First-principles data

* Cu2CrS4, Va_Cr[0] in a sheet, supercell of 28 atoms: DFT-r2SCAN E_vac − E_CBM 5.58 eV
* Ta2TiSi3C6 [#156], B_C (site 5 of 6), 1 out of 18: DFT (LDA) electronic density of states near the Fermi level (within about 0.4 eV) 0.323 states/eV per atom
* anti-CdI2-type Ti2O [P-3m1], B substituting for O, 1 in 9: DFT-HSE06 electronic density of states near the Fermi level (within about 0.4 eV) 0.284 states/eV per atom
* Hf3Zr2C4N [#166], O_N, 1 out of 4: r2SCAN+rVV10 electronic density of states near the Fermi level (within about 0.4 eV) 0.185 states/eV per atom
* MgY4Ga3 [#123], Zn_Mg, 1 out of 4: r2SCAN+SOC (remark: doubtful: it includes the strain energy of another functional's geometry) substitution energy -0.77 eV
* GdTe2 [P4/nmm], (100) surface, 8.8 Å film: PBEsol+SOC E_vac − E_CBM 4.62 eV
* MnCo3Pt7Ni5 [#44]: DFT-r2SCAN electronic density of states near the Fermi level (within about 0.4 eV) 0.816 states/eV per atom, spin polarization ratio near the Fermi energy -54.48 %, maximum local spin moment 3.850 μ_B
* MgB2C2 [#58], (0 0 1) facet, 9.7 Å thin film: DFT-r2SCAN γ_surf 2.63 J/m^2
* ordered Mo0.5W0.5S2 [#187]: r2SCAN+D3(BJ) density 6.305 g/cm3, average distance from each atom to its closest neighbor 2.403 Å, mean nearest-neighbour (NN) distance of tungsten for a coordination number of 6 2.405 Å
* Zr3NbS8 [#166]: r2SCAN+rVV10 V/N 22.3 Å³/atom
* CrB-type niobium monoboride, Al_B, 1 out of 14: DFT-r2SCAN electronic density of states near the Fermi level (within about 0.4 eV) 0.238 states/eV per atom
* Nb8Pd [Fmmm]: DFT-PBEsol lowest Γ-point phonon frequency excluding acoustic modes (imaginary reported as negative) 116.5 cm^-1
* stannous oxide [#29], sheet, 1 ML: rev-vdW-DF2 computed energy band gap 2.67 eV; vs measured: SnO (P4/nmm): optical gap 4.2 eV (nanostructure, 1 layer, electron energy-loss onset)
* VMo3 [#225], (1 1 0) facet, 4.4 Å thin film: DFT-r2SCAN work function φ 4.53 eV
* AlB2-type yttrium diboride, K_Y, 1 out of 8: DFT (LDA) (remark: doubtful: it includes the strain energy of another functional's geometry) substitution energy 5.37 eV
* In2AlN2P [Imm2], (010) surface, 5.0 Å film: DFT-PBEsol work function φ 4.15 eV
* Zr6IrSb2 [#157], Zr_i[0], relative to the pure elements, supercell of 27 atoms: PET-OMat-S (machine-learned potential) E_f 4.24 eV
* IrPTe [#29], Se_P, 1 out of 8: r2SCAN+D3(BJ) substitution energy 1.25 eV
* RbAlPH [#186], (11-20) facet, 9.9 Å thin film: DFT-HSE06 slab thickness d between the centres of the outermost atoms 9.127 Å, minimum atomic pair distance r_min 1.644 Å
* Ca2Al2O5 [Ima2], Bi substituting for Ca, 1 in 8: DFT-HSE06 a-axis lattice constant 14.29 Å, unit-cell edge length b 5.457 Å, unit cell dimension c 5.302 Å, average nearest-neighbor distance at the 7-coordinate dopant site 2.572 Å, relative change in mean atomic volume 1.770 %
* KIrS2 [#164]: DFT-PBEsol average electron effective mass 0.43 m_e
* ordered Hf0.5Zr0.5Ga [#5], Va_Ga[0] (next to 2 Ga, 2 Hf and 5 Zr), relative to the pure elements, supercell of 32 atoms: DFT-r2SCAN E_f 3.14 eV
* La4Pt3Zn [#25], Cd_Zn, 1 out of 4: DFT-PBEsol electronic density of states near the Fermi level (within about 0.4 eV) 0.805 states/eV per atom
* Mn4RhCo3 [#139], (1 0 0) facet, 10.1 Å thin film: DFT-r2SCAN average distance from each atom to its closest neighbor 2.481 Å, slab thickness d between the centres of the outermost atoms 8.349 Å, minimum atomic pair distance r_min 2.443 Å
* V5Al2 [#12], (0 0 1) facet, 6.6 Å thin film: DFT-r2SCAN γ_surf 2.64 J/m^2
* ordered Y2Hf0.5Zr0.5C3 [#12]: DFT-PBEsol electronic density of states near the Fermi level (within about 0.4 eV) 0.620 states/eV per atom, formation energy referenced to the P-3m1 phases of Y2ZrC3 and Y2HfC3 0.528 meV/atom
* Pd6AgBi [#123], N_i[0], supercell of 32 atoms: DFT (LDA) (remark: doubtful: the average over energy may be far from the value at the Fermi level itself, and can even change the other way) electronic density of states near the Fermi level (within about 0.4 eV) 0.674 states/eV per atom
* RuIr [#164], (10-10) facet, 4.7 Å thin film: DFT-r2SCAN work function φ 5.21 eV
* Y3CuO6 [#2], Lu_Y (6-fold site), 1 out of 9: DFT-PBEsol a-axis lattice constant 3.541 Å, unit-cell edge length b 5.356 Å, unit cell dimension c 6.798 Å, average nearest-neighbor distance at the 6-coordinate dopant site 2.221 Å, relative change in mean atomic volume -0.373 %
* Rh3Ga [#59], (1 0 0) facet, 8.7 Å thin film: DFT-r2SCAN computed energy band gap 0.00 eV
* Sr2Au3Ga4Bi [C222], Cd substituting for Au (5-fold site), 1 in 9: r2SCAN+SOC electronic density of states near the Fermi level (within about 0.4 eV) 0.353 states/eV per atom
* SrMo6Se8 [R-3], Cl substituting for Se (3-fold site), 1 in 16: DFT-PBEsol electronic density of states near the Fermi level (within about 0.4 eV) 0.402 states/eV per atom